{"formula": "indium(III) selenide", "sg": "I4_1/amd, tetragonal", "xc": "HSE06", "calculated E_g [eV]": 1.04, "experimental value": "In2Se3 (α): band gap 1.2 eV"}
{"formula": "Zr8C5O4", "sg": "C2/m", "xc": "r2SCAN", "mass per unit volume [g cm⁻³]": 6.35, "ΔE vs. competing phases [meV per atom]": 37, "E_coh per atom [eV/atom]": 7.52, "electronic density of states at the Fermi level N(E_F) [per eV per atom]": 0.19}
{"formula": "Sr2OSe", "sg": "Pmmn, orthorhombic", "xc": "r2SCAN", "mass per unit volume [g cm⁻³]": 4.55, "ΔE vs. competing phases [meV per atom]": 48, "E_coh per atom [eV/atom]": 4.87}
{"formula": "SiTeSe", "sg": "P2_1/c, monoclinic", "case": "vacancy on the Se sublattice (V_Se)", "xc": "the study of a defect in HSE06 (with r2SCAN+rVV10's lattice and size correction)", "HSE06 defect acceptor level above the VBM [eV]": 2.30, "energy distance from the anion vacancy's deepest charge transition level to the closer band edge with the HSE06 hybrid functional [eV]": 0.19}
{"formula": "CaTe", "sg": "F-43m", "xc": "r2SCAN", "K_0 [GPa]": 27, "experimental value": "CaTe (Fm-3m): bulk modulus 42 GPa (powder)"}
{"formula": "La3AsS3", "sg": "P2_13, cubic", "xc": "r2SCAN", "K_0 [GPa]": 73}
{"formula": "nickel(II) nitrate", "sg": "P2_1/c, monoclinic", "xc": "r2SCAN+U+rVV10", "volume [Å³ per atom]": 10.2, "experimental value": "Ni(NO3)2 (Pa-3): volume 10.85 Å³/atom (diffraction)"}
{"formula": "CaCdO2", "sg": "Fd-3m", "xc": "HSE06", "calculated E_g^dir [eV]": 4.00, "calculated electronic band gap E_g with SOC included [eV]": 3.47, "experimental value": "Cd0.5Ca0.5O (alloy, Fm-3m): optical gap 2.83 eV"}
{"formula": "Ag16BiAl7B8Se32", "sg": "P-4", "xc": "r2SCANh", "net spin moment [μB/atom]": 0.00}
{"formula": "SnSi2O6", "sg": "C2, monoclinic", "case": "(001) facet", "xc": "r2SCAN", "surface energy σ [J/m2]": 0.70}
{"formula": "intermetallic NbFe2Ni8Ga5", "sg": "P4/mmm, tetragonal", "case": "(110) facet", "xc": "r2SCAN", "remark": "on the NbNi4Ga3 side of (110), N next to Nb, H to Nb and Ni", "NH3 dissociation barrier relative to the adsorbed molecule at the r2SCAN level [eV]": 1.00, "transition-state energy E_TS for dissociative adsorption of NH3 (r²SCAN) [eV]": -0.47, "adsorption energy ΔE_ads of NH3 dissociated into neighboring fragments, calculated with r2SCAN [eV]": -1.40}
{"formula": "Ta3VC4 (tantalum vanadium carbide)", "sg": "Pm-3m, cubic", "case": "H interstitial (H_i)", "xc": "r2SCAN", "change in the cell's net magnetic moment due to a single hydrogen interstitial [μ_B]": 0.01}
{"formula": "HfNb2C2 (hafnium niobium carbide)", "sg": "R-3m, rhombohedral", "xc": "LDA", "mass per unit volume [g cm⁻³]": 9.98, "ΔE vs. competing phases [meV per atom]": 8, "electronic density of states at the Fermi level N(E_F) [per eV per atom]": 0.25}
{"formula": "Ni3GeSi5", "sg": "Imm2, orthorhombic", "case": "H interstitial (H_i)", "xc": "r2SCAN", "binding energy E_b of one inserted H atom [eV]": -1.58, "V(host + one H atom) − V(host) [Å3]": 7.0, "change in the cell's net magnetic moment due to a single hydrogen interstitial [μ_B]": 0.00}
{"formula": "Al(NH3)PO4", "sg": "P3, trigonal", "xc": "HSE06", "calculated E_g^dir [eV]": 7.09}
{"formula": "BiGaO3 (bismuth gallium oxide)", "sg": "Cmc2_1, orthorhombic", "case": "(010) facet", "xc": "r2SCAN", "surface energy σ [J/m2]": 0.65}
{"formula": "intermetallic OsPd8Au3Sn12", "sg": "P2/m, monoclinic", "case": "(031) facet", "xc": "the study of adsorption in HSE06 (starting from r2SCAN's structures)", "H adsorption energy (HSE06) [eV]": -0.48, "S adsorption energy (HSE06) [eV]": -0.26, "ΔΔE_ads(H − S) from HSE06 hybrid DFT [eV]": -0.22}
{"formula": "intermetallic Y3PdAu", "sg": "Pmc2_1, orthorhombic", "xc": "r2SCAN", "net spin moment [μB/atom]": 0.00}
{"formula": "RbCa2La2BiFe2TiO12", "sg": "P-1, triclinic", "xc": "r2SCAN", "volume [Å³ per atom]": 14.0}
{"formula": "BeGeSb2", "sg": "I-42d, tetragonal", "xc": "HSE06", "calculated E_g^dir [eV]": 0.93, "calculated electronic band gap E_g with SOC included [eV]": 0.31}
{"formula": "Ca4MgTe3Se2", "sg": "Cm, monoclinic", "xc": "r2SCAN", "net spin moment [μB/atom]": 0.00}
{"formula": "HfZrSiS2", "sg": "P4/nmm, tetragonal", "xc": "r2SCAN", "mass per unit volume [g cm⁻³]": 6.92, "ΔE vs. competing phases [meV per atom]": 70, "E_coh per atom [eV/atom]": 5.97, "electronic density of states at the Fermi level N(E_F) [per eV per atom]": 0.46}
{"formula": "La3Cu2Sb4 (lanthanum copper antimonide)", "sg": "I-42d, tetragonal", "case": "(112) facet", "xc": "r2SCAN", "surface energy σ [J/m2]": 0.86}
{"formula": "lanthanum tungsten nitride", "sg": "Pna2_1, orthorhombic", "xc": "HSE06", "heat of formation [eV/atom]": -1.03}